First-principles data

- C10H6B2F4N4 in C2/m, at 6 GPa: HSE06+D3(BJ) calculated lowest direct bandgap 4.870 eV
- rhombohedral GaTlF6 in R-3: SevenNet-l3i5 (machine-learned potential) C44 38.68 GPa, ν (Hill average) 0.163, aggregate compressional wave velocity V_P 3.293 km/s, polycrystalline transverse sound velocity 2.089 km/s, Debye temperature from elastic constants 278.8 K
- monoclinic SnTiS4 in P2/m: hybrid DFT (HSE06) (remark: doubtful: it includes the strain energy of another functional's geometry) E_form -0.87 eV/atom
- orthorhombic PtMoGe in Pnma: DFT (r2SCAN) calculated bandgap energy 0.00 eV
- trigonal NiCuTl2Cl6 in P-3m1: TM electronic density of states near the Fermi level (within about 0.2 eV) 0.473 states/eV per atom, spin polarization around the Fermi energy -97.57 %, maximum atom-resolved spin moment 1.523 μ_B
- trigonal Ce2S2Te in P-3m1, with the lattice vectors of Lu2S2Te: DFT (r2SCAN) (remark: doubtful: so small a gap may close between the k-points) calculated bandgap energy 0.02 eV
- tetragonal NiCo3 in I4/mmm: PBEsol+SOC electronic density of states near the Fermi level (within about 0.2 eV) 1.021 states/eV per atom, maximum atom-resolved spin moment 1.642 μ_B, maximum magnitude of the site-projected orbital moment 0.070 μ_B
- rhombohedral ordered In0.6Al0.4P in R3m, -3% (11-20) biaxial strain: DFT-LDA calculated lowest direct bandgap 1.169 eV; vs experimental value: In0.6Al0.4P (alloy, P63mc): band gap = 2.23 eV (nanostructure, 300 K, photoluminescence)
- rhombohedral AgLi3F6 in R3: SevenNet-0 (machine-learned potential) E_form -2.12 eV/atom
- Pb3MgSe4 in I4/mmm: evGW@r2SCAN optical absorption threshold at 10 per micron 2.038 eV, reflectance (589 nm) 43.21 %, refractive index at 589 nm 4.761, extinction coefficient κ (λ = 589 nm) 0.589, refractive index at 193 nm 1.224, extinction coefficient κ (λ = 193 nm) 1.585
- orthorhombic CsGeI2Br in Pmmm: DFT (r2SCAN) E_form -1.10 eV/atom
- TaCu5 in P-62m: rSCAN electronic density of states near the Fermi level (within about 0.2 eV) 0.399 states/eV per atom